Formula & Space group & System & Theory & Remark & Volume per atom [Å³/atom] & experiment \\
\hline
cubic W4Ta3Mo9 intermetallic & Pm-3m, #221 & +2.4% biaxial strain in the (110) plane & EAM (force field) & - & 16.6 & - \\
hexagonal IrGa2Al6 intermetallic & P-62m, #189 & - & HSE03+SOC & - & 16.6 & - \\
C4H5N3O2 & P1 & at 2 GPa & r2SCAN+D3(BJ) & doubtful: it relaxed to a cell whose proportions differ from the given one's by over 8% & 8.4 & C4H5N3O2 (P1) at ambient pressure: volume = 9.69 Å³/atom (105 K, diffraction) \\
CaIrO3-type Al2O3 & Cmcm & at 1.5 GPa & PET-MAD-S 1.6 (machine-learned potential) & - & 8.1 & Al2O3 (R-3c) at ambient pressure: volume = 8.50 Å³/atom (diffraction) \\